Computed values

* MoRu3Ge4 (R3): PBEsol mean atomic volume 14.3 Å^3/atom
* ordered CaSn0.5Ge0.5Te2 (P2/m), Sb_Sn, on 1 of 4 sublattice sites: MS0 (remark: doubtful) net μ_spin per cell 0.000 μ_B, maximum spin magnetic moment on a single atom 0.000 μ_B
* MoAl12 (Im-3), Be_Al, on 1 of 48 sublattice sites: PBEsol (remark: doubtful) substitution energy 0.81 eV
* TaNbPd (P4/nmm): WC (remark: doubtful: it includes the strain energy of another functional's geometry) formation energy per atom -0.27 eV/atom
* Rb4CuAu3O8 (Cm): OFR2 (remark: doubtful: it includes the strain energy of another functional's geometry) formation energy referenced to the Cmcm phases of RbCuO2 and RbAuO2 5.158 meV per atom
* CsKSe5 (Cm), V_Cs (q = 0), 28 atoms per supercell, pure elements as reference: r²SCAN E_form 3.14 eV
* BaMgSnAs2 (Cc): AM05 electronic DOS in a window of about ±0.4 eV centered on the Fermi energy 0.123 states/eV per atom
* ordered InSe0.75S0.25 (Pmm2), Sn_In (site 4 of 4), on 1 of 16 sublattice sites: LDA (remark: doubtful: the moment doesn't fit the electron count, so bands are partly filled on this k-mesh) net μ_spin per cell 0.554 μ_B, maximum spin magnetic moment on a single atom 0.118 μ_B
* MgPb3S4 (R-3m), V_S (q = 0) (next to 6 Pb), 32-atom simulation cell: PBEsol calculated widest band gap in the vicinity of the Fermi level 0.335 eV, calculated highest occupied to lowest unoccupied eigenvalue gap 0.335 eV
* Mg2Au (Pnma), Mg_i (q = 0), 24-atom simulation cell: r²SCAN electronic DOS in a window of about ±0.4 eV centered on the Fermi energy 0.290 states/eV per atom
* trimanganese silicide (Fm-3m): r²SCAN (remark: doubtful: the run may have ended in a false, metastable or unconverged electronic or spin state) electronic DOS in a window of about ±0.4 eV centered on the Fermi energy 0.603 states/eV per atom, spin polarisation of the electronic states near the Fermi level -42.71 %, maximum spin magnetic moment on a single atom 1.652 μ_B; vs experiment: ordered moment 0.19 μB (single crystal, for Mn, single-crystal neutron diffraction)
* PtNi3Al4 (I4/mmm), Cd_Al, on 1 of 16 sublattice sites: HSE06 substitution energy 1.70 eV
* MgHfSb(001) surface (P4/nmm), slab thickness = 14.7 Å: LDA electronic DOS in a window of about ±0.2 eV centered on the Fermi energy 0.308 states/eV per atom
* CeRhIn5 (P4/mmm), Au_Rh, on 1 of 4 sublattice sites: vdW-DF2 (remark: doubtful: it includes the strain energy of another functional's geometry) substitution energy 0.71 eV
* hexagonal tungsten trioxide (P6/mmm), Ti_W, 11.1% Ti-doped: HSE06 (remark: doubtful: the moment doesn't fit the electron count, so bands are partly filled on this k-mesh) calculated widest band gap in the vicinity of the Fermi level 1.133 eV, calculated highest occupied to lowest unoccupied eigenvalue gap 0.000 eV, net μ_spin per cell 0.999 μ_B, maximum spin magnetic moment on a single atom 0.396 μ_B; vs experiment: WO3 (P6/mmm): band gap 2.81 eV (nanostructure, UV-vis diffuse reflectance)
* ordered Sn0.75Si0.25O2 (P2/m): PBEsol formation energy per atom -1.91 eV/atom